DFT results

Compound  Symmetry  Case  Method  Remark  Average electron effective mass [mₑ]  observed
HFeO₂  No. 2  at 4 GPa  DFT (LDA)  doubtful  4.58  -
ordered In₀.₅Ga₀.₅P  No. 8  -  PBE+D3  -  0.08  In0.5Ga0.5P (alloy, F-43m): electron mass = 0.092 m_e (film, optically detected cyclotron resonance)